CsYZnTe3 (Cmcm): calculated and measured properties

### Volume
| source | value | notes |
|---|---|---|
| HSE06+D3 | 33.65 Å³/atom | calculated |
| PBE | 37.62 Å³/atom | calculated |
| r2SCAN | 36.92 Å³/atom | calculated |
| r²SCAN+rVV10 | 35.57 Å³/atom | calculated |
| PET-MAD-S 1.6 (machine-learned potential) | 36.59 Å³/atom | calculated |
| HSE06 | 37.19 Å³/atom | calculated |
| measured | 35.46 Å³/atom | 153 K, diffraction |

### Density
| source | value | notes |
|---|---|---|
| r2SCAN | 5.02 g/cm³ | calculated |
| HSE06 | 4.99 g/cm³ | calculated |
| HSE06+D3 | 5.51 g/cm³ | calculated |
| PBE | 4.927 g/cm³ | calculated |
| r²SCAN+rVV10 | 5.21 g/cm³ | calculated |
| measured | 5.229 g/cm³ | orthorhombic, 153 K, X-ray density |